Computed values

## NaP3 (R-3m)
r²SCAN results
remark: doubtful: it relaxed to a cell whose proportions differ from the given one's by over 8%
lowest optical phonon at the zone centre (negative if imaginary): 72.45 cm⁻¹

## NbRu3Al2 (#164)
r²SCAN results
lowest optical phonon at the zone centre (negative if imaginary): 176.6 cm⁻¹

## hcp Mg (#194)
r²SCAN results
density of states within about 0.2 eV of the Fermi level: 0.388 states/eV per atom
Drude plasma energy (mean over directions): 7.388 eV
Drude plasma energy (in the basal plane): 7.175 eV
Drude plasma energy (along c): 7.797 eV
resistivity times mean free path, ρλ (mean over directions): 10.49 10⁻¹⁶ Ω m²
resistivity times mean free path, ρλ (in the basal plane): 10.92 10⁻¹⁶ Ω m²

## Rh3Cu (P-6m2)
GGA-PBE results
formation energy: 0.1 eV/atom

## ScInYN3 (#156)
HSE results
calculated smallest direct gap: 3.186 eV

## TaW3 (#221), lattice parameters set to TaCo3 values
MACE-MPA-0 (machine-learned potential) results
lowest optical phonon at the zone centre (negative if imaginary): 194.0 cm⁻¹

## t-ZrO2, +3% axial strain in the [110] direction
DFT-LDA results
remark: doubtful
hole mass (harmonic mean over directions): 1.326 m_e

## wurtzite ZnTe (P63mc)
GW (G₀W₀@PBE) results
calculated band gap: 2.3 eV
expt.: ZnTe (P63mc): band gap = 2.3 eV (nanostructure, micro-photoluminescence of single nanowires at room temperature)

## zinc-blende Sn0.5Ge0.5, under biaxial strain of -1.6% in the (001) plane
RPBE results
density of states within about 0.2 eV of the Fermi level: 0.022 states/eV per atom

## hexagonal close-packed Zn, +4.5% biaxial (11-20) strain at constant perpendicular cell length
GGA-PBEsol results
phonon-limited resistivity at 300 K: 13 μΩ cm
expt.: unstrained Zn (hexagonal, P63/mmc): resistivity = 6 μΩ cm (298 K)

## Cu2RhPt (#139)
r²SCAN results
lowest optical phonon at the zone centre (negative if imaginary): 101.6 cm⁻¹

## L10 TiGa (#123)
r²SCAN results
resistivity from phonons at 300 K (in the basal plane): 12.39 μΩ cm
resistivity from phonons at 300 K (along c): 27.03 μΩ cm
electron-phonon coupling constant λ: 0.344
electrons' mean free path at 300 K: 7.084 nm

## Li2CN2 (#139), under biaxial strain of -3% in the (001) plane
GGA-PBEsol results
hole mass (harmonic mean over directions): 1.069 m_e
shear modulus (Hill average): 15.34 GPa
Young's modulus (Hill average): 42.39 GPa
elastic constant C11: 68.65 GPa
elastic constant C12: 40.12 GPa

## ordered Hf0.5Ti0.5N (#123), (1,1) superlattice
r²SCAN results
density of states within about 0.4 eV of the Fermi level: 0.410 states/eV per atom
Drude plasma energy (mean over directions): 7.904 eV
Drude plasma energy (in the basal plane): 7.916 eV
Drude plasma energy (along c): 7.880 eV
resistivity times mean free path, ρλ (mean over directions): 6.336 10⁻¹⁶ Ω m²
resistivity times mean free path, ρλ (in the basal plane): 6.362 10⁻¹⁶ Ω m²

## Ir2Sb (#225)
GGA-PBE results
elastic constant C44: 57.52 GPa
Drude plasma energy (mean over directions): 6.601 eV
resistivity times mean free path, ρλ (mean over directions): 10.78 10⁻¹⁶ Ω m²
Poisson's ratio (Hill average): 0.357
longitudinal speed of sound in a polycrystal: 4.330 km/s
transverse speed of sound in a polycrystal: 2.042 km/s

## Sc4Ag3Rh (Im-3m)
PET-OMAD-S (machine-learned potential) results
volume: 18 Å³/atom